{"formula": "Be2Zn5S5Te2", "sg": "R3m", "xc": "PBEsol", "remark": "doubtful: the gap is so narrow that the bands may be inverted", "directionally averaged hole effective mass (harmonic mean) [m₀]": 0.272}
{"formula": "Ba3Sc2ZrS9", "sg": "P-3m1", "xc": "r2SCAN", "average volume per atom [Å³/atom]": 25.2}
{"formula": "tetragonal ZrO2", "experiment": "a = 3.592, c = 5.179 Å (diffraction), density = 6.1 g/cm³ (tetragonal, theoretical density)", "xc": "r2SCAN", "length of lattice vector a [Å]": 3.603, "unit cell dimension c [Å]": 5.226, "density ρ [g/cm3]": 6.032, "⟨d_NN⟩ [Å]": 2.077, "min. O–1NN distance [Å]": 2.077, "distance from oxygen to the furthest atom in its first coordination sphere [Å]": 2.077}
{"formula": "Cd3Hg2Se3Te2", "sg": "Cm", "xc": "WC", "remark": "doubtful: it includes the strain energy of another functional's geometry", "formation enthalpy [eV atom⁻¹]": -0.37}
{"formula": "SnSi5As8", "sg": "Pm", "xc": "PBEsol", "formation enthalpy [eV atom⁻¹]": 0.14}
{"formula": "Ti2IClBr4", "sg": "Pm", "xc": "rev-vdW-DF2", "average volume per atom [Å³/atom]": 29.0}
{"formula": "NiCuTe", "sg": "F-43m", "xc": "MS2", "DOS near E_F (about ±0.2 eV) [states/eV per atom]": 0.516, "Fermi-surface average of v_F [10⁵ m/s]": 6.017}
{"formula": "Ni3In", "sg": "P63/mmc", "case": "-2.4% uniaxial strain along [1-100]", "xc": "PBEsol", "magnetic moment [μB per atom]": 0.12}
{"formula": "Sr2Fe2OS2Cl2", "sg": "I4/mmm", "case": "+2% uniaxial deformation along [001]", "xc": "MACE-MPA-0 (machine-learned potential)", "average volume per atom [Å³/atom]": 21.0}
{"formula": "SbNO", "sg": "Cc", "xc": "PBEsol", "static dielectric constant": 8.1}
{"formula": "SrCaCd2", "sg": "Amm2", "xc": "SCAN", "DOS near E_F (about ±0.2 eV) [states/eV per atom]": 0.831, "Fermi-surface average of v_F [10⁵ m/s]": 4.479}
{"formula": "La3Ga2", "sg": "I4/mmm", "case": "+3% biaxial strain in the (001) plane", "xc": "HSEsol", "lowest zone-center optical phonon frequency (negative if imaginary) [cm⁻¹]": 38.31}